| compound | symmetry | case | method | remark | result | experiment |
|---|---|---|---|---|---|---|
| (11-20) ordered GaP0.5Sb0.5 surface | R3m, no. 160 | 4.1 Å film | vdW-DF | - | ionization energy 5.12 eV | - |
| (100) t-zirconia surface | - | 9.0 Å film | r2SCAN meta-GGA | doubtful: it includes the strain energy of another functional's geometry | surface energy 1.62 J/m2 | ZrO2 (tetragonal, P42/nmc): mean surface energy 0.9 J/m² (nanostructure, surface enthalpy, nanocrystalline samples, area from XRD crystallite size, oxide melt solution calorimetry) |
| ordered Hf0.5Ti0.5GeSi | F222, no. 22 | Ta-for-Ti substitution, 1 in 6 | r2SCAN meta-GGA | - | lattice constant a 5.022 Å; lattice constant b 8.623 Å; lattice constant c 8.813 Å; mean distance from the doped site to its 10 nearest neighbours 2.801 Å; change in volume per atom 0.000 % | - |
| MgCd5S3Te3 | Pm, no. 6 | - | LAK | doubtful: it includes the strain energy of another functional's geometry | formation energy -0.84 eV/atom | - |
| TiVCu3In3 | P4mm, no. 99 | neutral missing vanadium atom, 32-atom cell, from the pure elements | SCAN | doubtful: it includes the strain energy of another functional's geometry | formation energy -1.43 eV | - |
| (11-20) ferroelectric lithium niobate surface | - | 5.1 Å film | DFT (PBEsol) | - | electron affinity 2.77 eV | LiNbO3 (R3c): electron affinity 1.5 eV |
| BiSbSTe2 | - | two-dimensional structure | SCAN | - | formation energy -0.17 eV/atom | - |
| V4Co3Ni5Sn4 | P-43m, no. 215 | - | MACE-MPA-0 (machine-learned potential) | - | volume 13.8 Å³/atom | - |
| ordered NiGaS2Br1.5Cl0.5 | - | two-dimensional structure | r2SCAN meta-GGA | doubtful | work function 5.72 eV | - |
| (110) GdScSi2 surface | Amm2, no. 38 | 8.4 Å film | r2SCAN meta-GGA | - | work function 3.65 eV | - |
| ordered Sn0.125Ge0.75Si0.125 | P3m1, no. 156 | Sb-for-Sn substitution, 1 in 4 | r2SCAN meta-GGA | doubtful | density of states within about 0.4 eV of the Fermi level 0.124 states/eV per atom | - |
| Cd3SSeTe | Imm2, no. 44 | - | HSE06@PBE | - | calculated band gap 1.13 eV | - |
| LuNbS6 | Pm, no. 6 | two-dimensional structure, 1 layer | PBE+D3(BJ) | - | cleavage energy 0.50 J/m2 | - |
| ordered W0.5Mo0.5S1.25Se0.75 | Cm, no. 8 | two-dimensional structure, 1 layer | r²SCAN+D3(BJ) | - | mean distance to the nearest neighbour 2.431 Å; height between the outermost atoms 3.455 Å; lattice constant a 3.222 Å; lattice constant b 11.14 Å | - |
| (0001) Ba3GaN3 surface | P63/m, no. 176 | 11.4 Å film | LAK | doubtful: it includes the strain energy of another functional's geometry | surface energy 0.40 J/m2 | - |
| titanium monosilicide | Cmmm, no. 65 | Sc-for-Ti substitution, 1 in 16 | r²SCAN+SOC | - | density of states within about 0.4 eV of the Fermi level 0.553 states/eV per atom | - |
| Ta5NbN3 | Cm, no. 8 | - | MACE-MPA-0 (machine-learned potential) | - | formation energy -0.90 eV/atom | - |
| V2NbTa2C5 | Immm, no. 71 | - | SevenNet-l3i5 (machine-learned potential) | - | bulk modulus 300 GPa | - |
| (111) nickel surface | Fm-3m, no. 225 | 4.0 Å film | DFT (PBEsol) | - | work function 5.19 eV | work function 5.2 eV ((111) face) |
| ceria (CeO2) | Fm-3m, no. 225 | N-for-O substitution, 25% N | DFT (PBE) | doubtful | largest spin moment on one atom 0.480 μB | - |
| (10-10) hexagonal-diamond germanium surface | P63/mmc, no. 194 | 17.3 Å film, hydrogen-capped | DFT (PBE) | - | electron affinity 3.78 eV | - |
| (001) hafnium diselenide surface | P21/c, no. 14 | 6.6 Å film | r2SCAN meta-GGA | - | mean distance to the nearest neighbour 2.529 Å; distance between the film's outermost nuclei 5.673 Å; shortest distance between two atoms 2.410 Å | - |
| L10 FeNi | P4/mmm | - | PET-OMat-S (machine-learned potential) | - | volume 11.2 Å³/atom | volume 11.49 Å³/atom (diffraction) |
| (010) YScInN3 surface | Imm2, no. 44 | 9.5 Å film | HSEsol | - | calculated band gap 2.36 eV | - |